Simulation summary

Crystal	Symmetry	Case	observed	Method	Remark	Result
Cd5BeS4Se2	Pmm2	-	-	DFT-PBEsol	-	S-wave velocity of the polycrystalline material 1.994 km s⁻¹; elastic-constant Debye temperature TD 232.4 K
K2AcSbSe4	P2/m	-	-	DFT-r2SCAN	doubtful	electron band mass 0.31 m₀
FeGaCu2Te4	I-4	-	-	DFT-PBEsol	-	density ρ 6.128 g/cc; mean NN distance 2.546 Å; lattice parameter a 5.919 Å; lattice constant c 11.80 Å; average distance from the Fe site to its 4 nearest neighbors 2.531 Å
Pb2SSe	I41/amd	at 2 GPa	PbS0.5Se0.5 (alloy, Fm-3m) at ambient pressure: band gap = 0.33 eV (300 K)	DFT-HSE06	-	calculated smallest direct gap 0.661 eV
Ga3AlAsBi3	Pmm2	on the lattice of Ga3AlAsSb3	-	DFT-r2SCAN	-	mean NN distance 2.547 Å; average distance from the Bi site to its 4 nearest neighbors 2.664 Å
lead monosulfide (PbS)	P2_1/m	-	PbS (Fm-3m): electronic permittivity = 17.2 (298 K); PbS (rock salt, Fm-3m): refractive index = 4.1 (300 K)	DFT-r2SCAN	-	frequency of the lowest Γ-point optical mode (negative values denote imaginary frequencies) 28.59 cm^-1; average electronic part of the relative permittivity 8.219; long-wavelength index of refraction (isotropic average) 2.867
YLaCN2O2	P3m1	P = 10 GPa	-	DFT-PBEsol	-	atomic volume 13.9 Å^3/atom
dicobalt silicide (Co2Si)	P6_3/mmc	-	Co2Si (Pnma): volume = 10.89 Å³/atom (diffraction)	DFT-PBEsol	-	atomic volume 10.3 Å^3/atom
Ag2IrMg6	P-3m1	-	-	DFT-PBEsol	-	E_form -0.15 eV per atom
HgMgGe2As4	I-4	-1.2% [001] uniaxial strain	-	r²SCANh	-	calculated energy band gap 0.79 eV
MnTiNbAu	Cmm2	-	-	DFT-PBEsol	-	net spin moment 0.57 Bohr magnetons per atom
AlInSe3	C2/m	-	-	HSE06+D3(BJ)	-	calculated energy band gap 1.68 eV
Al2MgSeS3	Cm	-	-	DFT-PBEsol	-	compression modulus 46 GPa
Cd5STe4	I-4	-	-	DFT-HSE06	-	atomic volume 33.1 Å^3/atom
MgLa2GeO6	R-3	at 20 GPa	-	DFT-PBEsol	-	frequency of the lowest Γ-point optical mode (negative values denote imaginary frequencies) 38.10 cm^-1
Mg2Pt	Fm-3m	-	-	DFT-HSE06	-	calculated energy band gap 0.00 eV
Rh2Y2Mg	Immm	P = 6 GPa	-	optPBE-vdW	-	density of states within about 0.2 eV of the Fermi energy 0.525 states/eV per atom
MgZn2As2	P-3m1	on the lattice of MgZn2P2	-	DFT-HSE06	-	frequency of the lowest Γ-point optical mode (negative values denote imaginary frequencies) 91.54 cm^-1
Ni3In	Pm-3m	-	-	r²SCAN+SOC	-	net spin moment 0.23 Bohr magnetons per atom
MgAgPdAu	Pmmm	-	-	DFT-HSE06	-	compression modulus 113 GPa
lithium selenoindate (LiInSe2)	P-4m2	lattice fixed to that of LiGaSe2	unstrained LiInSe2 (Pna21): band gap = 2.83 eV (298 K)	vdW-DF-C09	-	calculated smallest direct gap 1.527 eV
A15 W3Si	-	-	band gap = 0 eV (A15, a metal, no gap)	DFT-HSE06	-	calculated energy band gap 0.00 eV
CaSrO2	P4/nmm	(4,4) superlattice	-	DFT-HSE06	-	calculated energy band gap 4.85 eV
ZnMoO4	I41/a	-	ZnMoO4 (P-1): formation enthalpy = -1139.7 kJ/mol	DFT-r2SCAN	-	E_form -1.90 eV per atom